PBE predicts that Mg2Pt3O8 (0001) (R-3m) (4.8 Å film) has an ionization potential of 4.5 eV.
r²SCAN gives the (10-10) surface of HgTe (P3221) (9.6 Å film) an ionization potential of 5.0 eV. When HgTe (F-43m) is measured, the ionisation energy is 5.5 eV (photoelectric threshold).
HSE06 gives rock-salt lead sulfide (001) (17.7 Å film) an ionization potential of 4.7 eV. In the lab, PbS (Fm-3m) shows an ionisation energy of 5 eV (photoemission threshold).
PBE+D3 gives the (110) surface of SiCO4 (C2221) (13.5 Å film) an ionization potential of 8.7 eV.
LDA predicts that scandium aluminate (11-20) (R-3) (5.0 Å film) has an ionization potential of 6.5 eV.
PBE0@PBE gives silver tantalate (11-20) (R-3c) (8.2 Å film) an ionization potential of 7.4 eV.
LAK predicts that the (110) surface of SrCaTe2 (P4/mmm) (19.4 Å film) has an ionization potential of 4.8 eV.
PBEsol predicts that the (001) surface of zabuyelite (Li2CO3) (C2/c) (5.8 Å film) has an ionization potential of 6.1 eV.
HSE06@PBE gives ordered Mg0.5Cd0.5Se (11-20) (P3m1) (6.4 Å film) an ionization potential of 6.5 eV.
PBE gives K2PdAs2 (100) (Cmcm) (13.2 Å film) an ionization potential of 2.6 eV.
PBEsol predicts that wurtzite indium phosphide (11-20) (8.4 Å film) has an ionization potential of 5.4 eV. In the lab, InP (phase not stated) shows an ionisation energy of 5.69 eV (photothreshold).
optB88-vdW gives a two-dimensional crystal of orthorhombic germanium monosulfide (1 layer) an ionization potential of 5.0 eV. Experiment gives GeS (orthorhombic layered, Pnma) an ionisation energy of 5.74 eV (XPS).
PBE gives ordered AlP0.6As0.4 (11-20) (R3m) (5.9 Å film) an ionization potential of 5.6 eV.
PBE+D3 predicts that the (110) surface of orthorhombic tridymite (SiO2) (C2221) (13.2 Å film) has an ionization potential of 6.5 eV. Experimentally, SiO2 (amorphous) has an ionisation energy of 9.4 eV.
LDA predicts that a two-dimensional crystal of HgGeBr5Cl (remark: doubtful) has an ionization potential of 7.0 eV.
LDA gives a sheet of BN (P-6m2) (1 layer) an ionization potential of 6.1 eV.
LDA predicts that ordered MgS0.5Se0.5 (11-20) (R3m) (14.2 Å film) has an ionization potential of 6.4 eV.
r²SCAN gives GaAlNP (11-20) (P3m1) (7.0 Å film) an ionization potential of 5.4 eV.
HSE06@PBE predicts that MgZn2O3 (010) (Imm2) (4.8 Å film) has an ionization potential of 7.3 eV.
LDA gives hexagonal-diamond germanium (11-20) (8.0 Å film, hydrogen-capped) an ionization potential of 4.8 eV.
PBE predicts that 4H-silicon carbide (10-10) (P63mc) (5.4 Å film, hydrogen-capped) has an ionization potential of 5.1 eV.
PBEsol+D3(BJ) gives the (11-20) surface of wurtzite CdSe (P63mc) (8.6 Å film) an ionization potential of 5.9 eV. When CdSe (wurtzite, P63mc) is measured, the ionisation energy is 6.62 eV (photothreshold).
PBEsol predicts that Pb3S2Se (11-20) (P-3m1) (4.3 Å film) has an ionization potential of 4.8 eV.
HSE03 predicts that a sheet of InGaTe2 (P63mc) (3 layers) (remark: doubtful) has an ionization potential of 4.9 eV.